Simulation summary

With r2SCAN, we obtain for Co2AlSi2 [P-3m1] (-2% equibiaxial strain in (0001)) a lattice constant a of 3.813 Å, a lattice constant c of 4.635 Å, a density of 5.718 g/cm³, a mean distance to the nearest neighbour of 2.271 Å, a shortest distance from Al to its first shell of neighbours of 2.330 Å and a longest distance from Al to its first shell of neighbours of 2.330 Å.
With r2SCAN+rVV10, we obtain for PtIr2Ge4 [R-3m] a formation energy of -0.29 eV/atom.
With OFR2, we obtain for MnCu4Hg5 [P4/mmm] ((001)-plane biaxial strain: +2.4%, cell clamped out of plane) a magnetic moment of 0.41 μB/atom.
With HSE06, we obtain for Ni2In [Cmcm] a density of states within about 0.2 eV of the Fermi level of 0.362 states/eV per atom.
Calculations on YIn2As3 [I4/mmm] with PBEsol yield a formation energy of -0.49 eV/atom.
Calculations on Cu2Sb-type MnAlGe (+0.5% uniaxial deformation along [100]) with rev-vdW-DF2+SOC yield a density of states within about 0.2 eV of the Fermi level of 0.566 states/eV per atom, a largest spin moment on one atom of 1.743 μB and a largest orbital moment on one atom, in size of 0.021 μB. Experiment gives unstrained MnAlGe (Cu2Sb type, P4/nmm) an ordered moment of 1.7 μB (for Mn, M(I) site).
Calculations on MnCo2Al [Fm-3m] (+1.5% equibiaxial strain in (001)) with TASK yield a magnetic moment of 1.27 μB/atom. In experiments on unstrained MnCo2Al (Fm-3m), the saturation moment per atom is 1.018 μB.
Calculations on ordered Mg0.5Cd0.5O [P4/nmm] with HSE06 yield a theoretical band gap of 2.16 eV.
Calculations on BaCaIrZn6 [P3m1] with PBEsol yield a lattice constant a of 5.751 Å, a lattice constant c of 5.971 Å, a density of 7.398 g/cm³ and a mean distance to the nearest neighbour of 2.711 Å.
Calculations on Mn3PtN [P-4m2] with PBEsol yield a bulk modulus of 179 GPa.
With MACE-MPA-0 (machine-learned potential), we obtain for Ru2Ge3 [R-3c] (+0.5% equibiaxial strain in (10-10)) a volume of 17.0 Å³/atom. When unstrained Ru2Ge3 (Pbcn) is measured, the volume is 15.11 Å³/atom (diffraction).
With SCAN0, we obtain for ZrSnS4 [P-4m2] (-1% uniaxial deformation along [001]) a theoretical band gap of 2.70 eV.
With SCAN+rVV10, we obtain for W2VS5Te [P3m1] a volume of 19.0 Å³/atom.
Calculations on Ba2CdSe2F2 [P-4m2] with PBEsol yield an elastic constant C13 of 38.69 GPa, an elastic constant C33 of 61.24 GPa, an elastic constant C44 of 31.41 GPa, a median energy of the optical transitions of 5.438 eV, a Poisson's ratio (Hill average) of 0.287 and a longitudinal speed of sound in a polycrystal of 3.817 km/s.
With LDA, we obtain for tetragonal BaWO4 (initial space group I41/a) (remark: doubtful: it includes the strain energy of another functional's geometry) a formation energy of -2.95 eV/atom. In experiments on it, the formation enthalpy is -1703 kJ/mol, or -2.942 eV/atom (298 K).
With PBEsol, we obtain for AgMnTiS4 [Imma] (-1.5% equibiaxial strain in (001)) a density of states within about 0.4 eV of the Fermi level of 0.488 states/eV per atom, a largest spin moment on one atom of 2.997 μB, an energy relative to the unstrained cell of 1.934 meV/atom and a mean in-plane stress, positive in tension of -1.169 GPa.